Calculated properties

According to SevenNet-0 (machine-learned potential), AgY₂Zr₂ in I4/mmm (remark: doubtful: it relaxed to a cell whose proportions differ from the given one's by over 8%) has a B_0 of 54 GPa.

At the r²SCAN+D4 level, Na2TeSOF4 in Cm shows an average electron effective mass of 0.92 m_0.

At the LDA (VWN) level, FeIr₃ in P4/mmm ((110) biaxial strain, ε = +3.6%) shows a total magnetic moment per atom of 0.00 Bohr magnetons per atom.

At the r2SCAN level, As₃B₄N in Pmm2 shows a calculated direct band gap of 0.356 eV.

According to SevenNet-l3i5 (machine-learned potential), Cr3WSi8 in C222 has an average volume per atom of 12.5 Å³ per atom.

According to r2SCAN, RuTa₃ in Pm-3n has a density of states within about 0.2 eV of the Fermi energy of 0.605 states/eV per atom, a G_VRH of 101.3 GPa, an aggregate Young's modulus Y (VRH) of 267.0 GPa, a C11 of 464.3 GPa, a C12 of 133.4 GPa and a C44 of 72.15 GPa.

At the PET-OMat-S (machine-learned potential) level, Al₃As₂InP₂ in Amm2 (under uniaxial strain of +1.2% in the [100] direction) shows a strain energy E_s of 1.033 meV/atom and a σ (uniaxial, tension positive) of 1.170 GPa.

According to BEEF-vdW, CaNi3ZnAl in P2/m (-1.5% uniaxial strain along [100], other dimensions held) has a density of states within about 0.2 eV of the Fermi energy of 0.556 states/eV per atom, a strain energy E_s of 1.865 meV/atom and a σ (uniaxial, tension positive) of -2.518 GPa.

According to PET-OMat-S (machine-learned potential), Ba₃O₉SrTa₂ in P-3m1 has a frequency of the lowest Γ-point optical mode (negative values denote imaginary frequencies) of -82.22 cm⁻¹.

According to HSE06+D3(BJ), PSi in P-3m1 ((0001) biaxial strain, ε = +1%) has a calculated bandgap energy of 0.98 eV. When unstrained PSi (Cmc21) is measured, the band gap is 1.71 eV.

At the PET-MAD-S 1.6 (machine-learned potential) level, Al₃Mg₂O₈Sc in R-3m shows a B_0 of 178 GPa.

According to HSE06, BaO₃Zr in P6₃/mmc has a length of lattice vector a of 5.999 angstrom, a cell length c of 14.78 angstrom, a density of 5.984 g/cm3, a mean nearest-neighbour (NN) spacing of 2.228 angstrom and a mean bond length at the Ba site for 9-fold coordination of 2.964 angstrom. Experimentally, BaO3Zr (cubic, Pm-3m) has a density of 6.26 g/cm³ (theoretical density).